Simulation summary

Re2C [P63/mmc], at the r2SCAN geometry
functional: RPA
bulk modulus B0: 403 GPa
expt.: bulk modulus 375 GPa (single crystal, single-crystal XRD under compression)